Calculated properties

| Crystal | Symmetry | System | experimental value | Theory | Remark | Result |
|---|---|---|---|---|---|---|
| LuFeNO | P4/mmm | (110)-oriented surface, 4.6 Å film | - | PBEsol+SOC | - | work function 3.0 eV |
| Hf3Se2 | I4/mmm | - | - | rVV10 | - | density of states within about 0.2 eV of the Fermi level 0.335 states/eV per atom; shear modulus (Hill average) 44.42 GPa; Young's modulus (Hill average) 108.2 GPa; elastic constant C11 177.6 GPa; elastic constant C12 90.33 GPa; elastic constant C13 27.48 GPa |
| SrPd2SnAs | Cmme | Pb substituting for As, 1 in 6 | - | r²SCAN-L | doubtful: it includes the strain energy of another functional's geometry | substitution energy 0.7 eV |
| La2Zr2O7 pyrochlore | - | zinc-on-zirconium substitution (Zn(Zr)), 1 in 8 | - | r²SCAN | - | lattice constant a 10.78 Å; mean distance from the doped site to its 6 nearest neighbours 2.069 Å; change in volume per atom -0.905 % |
| AlSb | - | - | bulk modulus 59.2 GPa (298 K, adiabatic) | r²SCAN | - | bulk modulus 56 GPa |
| BaIr2BAs | I4mm | (100)-oriented surface, 6.0 Å film | - | LDA | doubtful | density of states within about 0.2 eV of the Fermi level 0.453 states/eV per atom |
| Ba2CoTaO6 | Fm-3m | tungsten-on-tantalum substitution (W(Ta)), 1 in 4 | - | r²SCAN | - | substitution energy 1.7 eV |
| SrWGaO5 | C2/c | (110)-oriented surface, 10.3 Å film | - | rMS-RPBEl | - | work function 2.3 eV |
| BiAlO3 | - | thin (100)-oriented layer, about 8 Å thick (on the ordered crystal's own axes), with Y for the outermost Bi | - | HSEsol | - | electron affinity 2.9 eV |
| VSe2H | - | neutral selenium vacancy defect (Va(Se)) in a sheet, 48-atom cell, from the pure elements | - | vdW-DF-cx | doubtful: it includes the strain energy of another functional's geometry | formation energy 1.9 eV |
| AgAl8 | I4/mmm | (100)-oriented surface, 12.8 Å film | - | PET-OMAD-S (machine-learned potential) | - | surface energy 1.1 J/m² |
| Ba2Ir3O8 | C2/m | - | - | GGA-PBEsol | without LO-TO splitting | highest zone-center phonon frequency 628 cm⁻¹ |
| Hf5PtZn4 | P4/mmm | - | - | GGA-PBEsol | - | density of states within about 0.2 eV of the Fermi level 0.538 states/eV per atom |
| NbTi2C3 | P-3m1 | neutral H interstitial, 24-atom cell | - | r²SCAN+D3(BJ) | - | density of states within about 0.4 eV of the Fermi level 0.251 states/eV per atom |
| RhPdCu6 | P4/mmm | neutral copper vacancy defect (Vac(Cu)) (next to 8 Cu and 4 Pd), 32-atom cell | - | r²SCAN | - | mean outward shift of the defect site's first shell of neighbours -0.018 Å; largest shift of a host atom 0.076 Å |
| Zr4Se3S | I4mm | - | - | MACE-MPA-0 (machine-learned potential) | - | volume 21 Å³ per atom |
| Au5Cu4Ga2 | C2/m | (100)-oriented surface, 4.3 Å film | - | r²SCAN | doubtful: it includes the strain energy of another functional's geometry | surface energy 1.2 J/m² |
| As2S2O | C2 | - | - | r²SCAN+D3(BJ) | doubtful: it relaxed to a cell whose proportions differ from the given one's by over 8% | volume 25 Å³ per atom |
| V4Rh4Co | I4/mmm | Au substituting for Rh, 1 in 12 | - | r²SCAN+SOC | - | density of states within about 0.4 eV of the Fermi level 1.035 states/eV per atom |
| SrNiCu2Ga4 | R-3m | (10-10)-oriented surface, 3.6 Å film | - | HSE | - | theoretical band gap 0.0 eV |
| ZrHgS2 | R-3m | - | - | PET-MAD-S 1.6 (machine-learned potential) | - | volume 27 Å³ per atom |
| LaZnAl | P4/nmm | Ga substituting for Al, 1 in 8 | - | HSE | - | density of states within about 0.4 eV of the Fermi level 0.597 states/eV per atom |
| NbAu2 | I4/mmm | (001)-oriented surface, 12.1 Å film | - | rVV10+SOC | doubtful | density of states within about 0.2 eV of the Fermi level 0.842 states/eV per atom |
| TlCuSe | P4/nmm | neutral thallium vacancy defect (Vac(Tl)), 24-atom cell | TlCuSe (P4/nmm): band gap 0.56 eV (polycrystal, doped, Arrhenius fit of Hall carrier density) | r²SCAN+rVV10 | - | theoretical widest gap near the Fermi level 0.434 eV; theoretical gap between filled and empty levels 0.000 eV |
| NbOBr3 | P-421m | neutral bromine vacancy defect (Vac(Br)) (1-fold site), 40-atom cell | - | DSH | doubtful | theoretical widest gap near the Fermi level 2.062 eV |
| Mg2NiS4 | Cmmm | - | - | LDA | - | formation energy -1.1 eV per atom |
| Sn2PtS5Se | - | neutral Sn vacancy (next to 6 S) in a sheet, 27-atom cell | - | LDA | - | theoretical widest gap near the Fermi level 0.728 eV; theoretical gap between filled and empty levels 0.728 eV |
| Mg8Bi | I4/mmm | (100)-oriented surface, 19.4 Å film | - | WC | doubtful | density of states within about 0.2 eV of the Fermi level 0.389 states/eV per atom |
| Co2PtSi2 | - | (100) film, about 13 Å thick (on the ordered crystal's own axes) | - | HISS | - | work function 4.5 eV |
| MgB2 | - | thin (10-11)-oriented layer, about 11 Å thick, with Al for the outermost Mg | - | r²SCAN | - | density of states within about 0.2 eV of the Fermi level 0.219 states/eV per atom |
| In6Ga2As4SbP3 | Fmm2 | - | - | MACE-MPA-0 (machine-learned potential) | - | bulk modulus 58 GPa |
| PtAu4Ag | Cmmm | - | - | HSE | - | density of states within about 0.4 eV of the Fermi level 0.231 states/eV per atom |